Computed values

cubic LiF (space group #225), at 12 GPa; PET-OMAD-S (machine-learned potential); mean phonon thermal conductivity κ_ph at a temperature of 300 K 36.00 W/m-K; average κ_L at 300 K (isotopically pure) 36.58 W/m-K [expt.: LiF (Fm-3m) at ambient pressure: thermal conductivity = 14.09 W/(m K) (300 K)]
trigonal Sc2GaN3 (space group #164); BLYP; atomic volume 11.3 Å³/atom
trigonal BaV2H2 (space group #164); PW91; electronic density of states near the Fermi level (within about 0.2 eV) 0.951 states/eV per atom
rhombohedral ScInN2 (space group #160); DFT-PBEsol; calculated E_g^dir 1.335 eV